First-principles data

compound & space group & system & functional & volume [Å³ per atom] & lab value \\
\hline
orthorhombic Sr-Li-Pt compound SrLi₂Pt & Cmcm, #63 & - & PBEsol & 22.0 & - \\
tetragonal LiBaOH & P4/nmm, #129 & - & PBEsol & 14.1 & - \\
hexagonal Ca-Rh-Sn compound CaRh₃Sn₂ & P6/mmm, #191 & - & HSE06 & 19.7 & - \\
tetragonal PbLaN (lead lanthanum nitride) & P4/nmm, #129 & - & SevenNet-0 (machine-learned potential) & 28.0 & - \\
orthorhombic Au-Ag-Cu-Sn compound Au₇AgCuSn₃ & Imm2, #44 & +1.2% uniaxial deformation along [010] & MACE-MPA-0 (machine-learned potential) & 19.1 & - \\
In3GaAl4SbAs7 & Pm & - & HSE06 & 25.6 & - \\
monoclinic C₄H₈N₂S₂ & C2/c, #15 & P = 2 GPa & PET-MAD-S 1.6+D3(BJ) (machine-learned potential) & 8.4 & C4H8N2S2 (C2/c) at ambient pressure: volume 9.57 Å³/atom (273 K, diffraction) \\
tetragonal InPd₆Te (indium palladium telluride) & P4/mmm, #123 & +2% uniaxial deformation along [110] & PBEsol & 16.0 & - \\